* Ir$_{2}$HfY in P4/mmm: r2SCAN volume 19 A^3/atom
* zinc-blende MgSe in F-43m, -1.6% biaxial strain in the (001) plane: r2SCAN volume 26 A^3/atom
* PtK$_{2}$Cl$_{4}$ in P4/mmm: LDA volume 26 A^3/atom [experimental value: volume 29.23 Å³/atom (diffraction)]
* HgCa$_{2}$Ge in Fm$\bar{3}$m: r2SCAN volume 25 A^3/atom
* rutile GeO2 in P42/mnm, -1% uniaxial strain along [110]: r2SCAN volume 9 A^3/atom [experimental value: unstrained GeO2 (P42/mnm): volume 9.20 Å³/atom (diffraction)]
* SiS$_{2}$ in C222$_{1}$: r2SCAN volume 24 A^3/atom [experimental value: SiS2 (I-42d): volume 21.34 Å³/atom (diffraction)]
* PdRu in P$\bar{3}$m1: PBEsol volume 14 A^3/atom
* ordered InP$_{0.75}$Sb$_{0.25}$ in P3m1: LDA volume 27 A^3/atom
* B2 AlIr, -0.75% strain applied along the [001] axis: PBEsol volume 13 A^3/atom
* Al$_{2}$In$_{2}$NSb$_{3}$ in P$\bar{4}$m2: GAM volume 28 A^3/atom
* gamma-Ni$_{2}$SiO$_{4}$: MACE-MPA-0 (machine-learned potential) volume 10 A^3/atom [experimental value: volume 9.30 Å³/atom (293 K, diffraction)]
* ScPtAg in I4mm: PET-OMat-S (machine-learned potential) volume 18 A^3/atom
* Pt$_{8}$Ta in I4/mmm: PBEsol volume 15 A^3/atom
* ordered Sc$_{0.4}$In$_{0.2}$Al$_{0.4}$N in C2/m: HISS volume 10 A^3/atom
* ordered Cs$_{0.5}$Rb$_{0.5}$H$_{2}$N in Pm: PBEsol volume 16 A^3/atom
* WSnS$_{2}$Se$_{2}$ in P$\bar{6}$m2: SCAN+rVV10 volume 22 A^3/atom